DFT results

orthorhombic Mn2P [Pnma] was studied in r²SCAN, where its formation energy equals -0.55 eV per atom.
orthorhombic MnCl3 [Fddd] was studied in PBE, where its density equals 2.57 g/cm³, its energy above competing phases equals 6 meV/atom and its cohesive energy equals 3.06 eV/atom.
Within HSE06, ErBr3 [R-3] (remark: 4f levels left out) is found to have a computed band gap of 5.00 eV.
rhombohedral CsGeF5 [R-3c] was studied in PBE, where its net magnetic moment equals 0.00 μB per atom.
Within r²SCAN, orthorhombic CdVO3 [Pnma] is found to have a bulk modulus of 94 GPa.
cryolite-type Na3ScCl6 was studied in r²SCAN, where its formation energy equals -2.24 eV per atom.
Within r²SCAN, monoclinic Y4N2SeS2 [C2/m] is found to have a net magnetic moment of 0.00 μB per atom.
triclinic Cs3Co2Fe2O8 [P1] (transition: Curie) was studied in r2SCAN+U fit to orders, Monte Carlo, where its Curie temperature by the fit to orders equals 1129 K.
monoclinic Mn2As2O7 [C2/m] was studied in r2SCAN+U, where its bulk modulus equals 112 GPa.
Within r2SCAN+D4, monoclinic SbAsCl3F5 [P21/m] is found to have a density of 3.28 g/cm³ and an energy above competing phases of 16 meV/atom.
tetragonal Na2MnN [P4/nmm] was studied in r²SCAN, where its net magnetic moment equals 0.00 μB per atom.
Within DD-RSH-CAM with spin-orbit coupling, rhombohedral Sr2BN2(N3) [R-3m] is found to have a computed band gap of 4.84 eV.
Within PBEsol+U, spinel CdCr2S4 [Fd-3m] (remark: without LO-TO splitting) is found to have a highest zone-center phonon frequency of 374 cm⁻¹. When it is measured, the highest zone-centre phonon is 396 cm⁻¹ (cubic spinel, single crystal, Raman scattering).
rhombohedral Na2Ag3SbO8 [R-3] was studied in r²SCAN, where its volume equals 14.0 Å³ per atom.
Within r2SCAN+rVV10, Cs2TcBr6 [Fm-3m] is found to have a volume of 33.4 Å³ per atom.
Within r²SCAN, orthorhombic NbNiBe4 [Cmmm] is found to have a volume of 9.9 Å³ per atom.